Task: estimate the GGA-PBEsol result for wurtzite-stannite CZTSe.
Answer: formation enthalpy -0.35 eV per atom
Experimentally, Cu2ZnSnSe4 (I-4) has a formation enthalpy of -392 kJ/mol, or -0.5079 eV/atom (calorimetry of direct synthesis from the elements).

Task: estimate the PBEsol0 result for zinc telluride (P3m1).
Answer: calculated band gap 2.79 eV
Experimentally, ZnTe (sphalerite, F-43m) has a band gap of 2.25 eV (at Γ).